Simulation summary

Within vdW-DF-cx, monoclinic Zn4SeS2Te [#8] (under uniaxial strain of +3.6% in the [100] direction, other dimensions fixed) is found to have a calculated bandgap of 0.69 eV.
Within vdW-DF3-opt2, trigonal Ga3AlN4 [#156] is found to have a calculated minimum vertical band gap of 2.186 eV. When Ga3AlN4 (alloy, P63mc) is measured, the band gap is 3.95 eV (film, 106 nm, 300 K, spectroscopic ellipsometry).